Computed values

lead cadmium tin telluride Pb3CdSnTe5 (R3m, #160), biaxial ε∥ = +1.6%, (0001) plane / PBEsol / volume 32.0 Å³ per atom
titanium cobalt iridium silicide TiCo2IrSi5 (P3m1, #156) / PBEsol / volume 13.9 Å³ per atom
intermetallic Hf2Ti2PdCu (Cmmm, #65), biaxial ε∥ = -2.4%, (001) plane / r2SCAN / volume 17.0 Å³ per atom
V7Mo2 (C2/m), +2.25% biaxial strain in the (100) plane / PET-MAD-S 1.6 (machine-learned potential) / volume 14.3 Å³ per atom
tin zinc selenide SnZn4Se5 (I4/mmm, #139), at 15 gigapascals / PET-MAD-S 1.6 (machine-learned potential) / volume 17.6 Å³ per atom
fluorite AmO2, biaxial ε∥ = +2.25%, (001) plane / r2SCAN / volume 13.3 Å³ per atom [observed: unstrained AmO2 (Fm-3m): volume 12.95 Å³/atom (diffraction)]
intermetallic FeIr3Ni2 (Cmmm, #65) / PBEsol / volume 12.4 Å³ per atom
barium palladium antimonide BaPd2Sb2 (I4/mmm, #139), +1.2% axial strain in the [100] direction / LDA / volume 23.9 Å³ per atom
barium platinum nickel sulfide Ba2PtNiS6 (Fm-3m, #225) / PET-MAD-S 1.6 (machine-learned potential) / volume 21.3 Å³ per atom
intermetallic TaIr2 (P6422, #181) / PET-MAD-S 1.6 (machine-learned potential) / volume 15.7 Å³ per atom
hafnium titanium chromium nitride HfTi2Cr2N5 (R3m, #160) / PBEsol / volume 9.4 Å³ per atom
cadmium zinc telluride CdZn5Te6 (P3m1, #156) / PBEsol / volume 28.9 Å³ per atom
yttrium scandium oxide Y3ScO6 (R-3, #148), at 16 gigapascals / PBEsol / volume 12.7 Å³ per atom
intermetallic MnFe3 (Pmma, #51), +1.5% axial strain in the [100] direction / r2SCAN / volume 12.5 Å³ per atom
intermetallic FePd2Co2Pt4 (Cm, #8) / EAM (force field) / volume 13.5 Å³ per atom
copper thallium aluminum selenide Cu2TlAlSe4 (Ama2, #40) / r2SCAN / volume 23.7 Å³ per atom
yttrium ruthenium gallium carbide YRu2GaC (Cmcm, #63) / HSE06 / volume 15.5 Å³ per atom
Al2Ga2BP5 (R3m), R3m order with 0% unlike pairs / PBEsol / volume 18.5 Å³ per atom
C4O2Se4 (P21/c, #14), at 1.5 gigapascals / BEEF-vdW / volume 19.3 Å³ per atom
MoTiSi6C8 (R3m, #160), at 20 gigapascals / PET-OMat-S (machine-learned potential) / volume 10.2 Å³ per atom
intermetallic Ru2Ir9Co (P4/mmm, #123), at 4.5 gigapascals / r2SCAN / volume 13.8 Å³ per atom
Mn2FeCoNi2 (P3m1) / SevenNet-l3i5 (machine-learned potential) / volume 11.6 Å³ per atom
C6H10Cl4N4Sn (P-1, #2), at 1.5 gigapascals / HSE06+D3 / volume 12.5 Å³ per atom
intermetallic TiMo4Cu (F-43m, #216) / LDA / volume 15.5 Å³ per atom
niobium sulfide NbS2 (R-3m, #166), biaxial ε∥ = -1.2%, (0001) plane / r²SCAN+D3(BJ) / volume 19.4 Å³ per atom
intermetallic PuIn2 (Cmmm, #65), biaxial ε∥ = +0.75%, (100) plane / PBEsol (remark: not the ground state) / volume 23.7 Å³ per atom
C5H5BO4 (P21/c, #14), biaxial ε∥ = -2.4%, (001) plane / HSE06+D3(BJ) / volume 9.6 Å³ per atom [observed: unstrained C5H5BO4 (P21/c): volume 10.04 Å³/atom (100 K, diffraction)]
CoNaCs2C6N6 (Fm-3m, #225) / PET-OMat-S (machine-learned potential) / volume 21.0 Å³ per atom
molybdenum silver chloride MoAgCl6 (R-3, #148), +2% axial strain in the [1-100] direction / PET-OMat-S (machine-learned potential) / volume 25.6 Å³ per atom
Fe5Ge (P-3m1), -0.5% biaxial strain in the (11-20) plane / PET-OMat-S (machine-learned potential) / volume 11.6 Å³ per atom
intermetallic NbCo6Al5 (Cmmm, #65) / HSE06 (remark: doubtful) / volume 12.2 Å³ per atom
MnGa2Al6 (P-6) / PET-OMat-S (machine-learned potential) / volume 16.2 Å³ per atom